compound, symmetry, case, theory, remark, result, experimental value
WPbO4, "P213, No. 198", "substitutional tellurium on the tungsten site (Te(W)), 1-in-4 replacement", r2SCAN meta-GGA, -, lattice constant a 7.394 Å; mean distance from the doped site to its 4 nearest neighbours 1.824 Å; change in volume per atom 0.458 %, -
SrPdAs, P63/mmc, "(11-20) surface, 4.2 Å film", DFT (PBEsol), -, work function 3.85 eV, -
Pd8SbP2, "C2/m, No. 12", -, DFT (PBEsol), -, energy of formation -0.51 eV/atom, -
Pd4Au2Ag, "P1, No. 1", "neutral gold vacancy (V(Au)) (next to 2 Ag, 2 Au and 8 Pd), relative to the pure elements, supercell of 28 atoms", MACE-MPA-0 (machine-learned potential), -, defect formation energy 1.37 eV, -
In3PAs2, "P3m1, No. 156", "neutral indium vacancy (V(In)) (site 6 of 6), supercell size: 48 atoms", DFT-LDA, "doubtful: the moment doesn't fit the electron count, so bands are partly filled on this k-mesh", computed gap between filled and empty levels 0.000 eV, -
Au2AgZn4, R-3m, "(10-11) surface, 3.7 Å film", HSEsol, -, computed band gap 0.00 eV, -
ZnSe, "Pmmn, No. 59", -, PET-OMat-S+D3(BJ) (machine-learned potential), -, volume 24.5 Å³/atom, ZnSe (F-43m): volume 22.55 Å³/atom (diffraction)
WCr, "Pm-3m, No. 221", -, DFT (PBEsol), -, density of states within about 0.2 eV of the Fermi level 0.556 states/eV per atom; mean Fermi velocity 4.741 10⁵ m/s, -
(010)-oriented CaYCuTe3 surface, "P21/m, No. 11", d_slab = 4.2 Å, r2SCAN+rVV10+SOC, doubtful: it includes the strain energy of another functional's geometry, surface energy 0.59 J/m2, -
NaLiInGaS4, I-4, -, HSEsol, -, computed band gap 3.64 eV, -
InAlSb2, R3m, "neutral Sb vacancy (next to 1 Al and 3 In), 32-atom cell, from the pure elements", HSE06 hybrid DFT, doubtful: it includes the strain energy of another functional's geometry, defect formation energy 2.76 eV, -
Sr3PdAl3Ge2, "P-62m, No. 189", -, r2SCAN meta-GGA, -, bulk modulus 58 GPa, -